First-principles data

[B3LYP] T′-neodymium copper oxide [I4/mmm] (remark: 4f levels left out): calculated band gap = 2.2 eV
[r2SCAN0] rocksalt yttrium(III) nitride [Fm-3m], based on the r2SCAN crystal structure: calculated band gap = 2.0 eV [observed: band gap = 1.5 eV]
[hybrid DFT (HSE06)] MnPS3 (manganese thiophosphate) [C2/m]: calculated band gap = 3.2 eV [observed: band gap = 2.94 eV (layered MPS3 structure, 5 K, optical)]
[DD-r2SCANH with spin-orbit coupling] wurtzite ZnS [P63mc], on the r2SCAN structure: calculated band gap = 4.0 eV [observed: band gap = 3.91 eV (2H, 2 K, gap at Gamma)]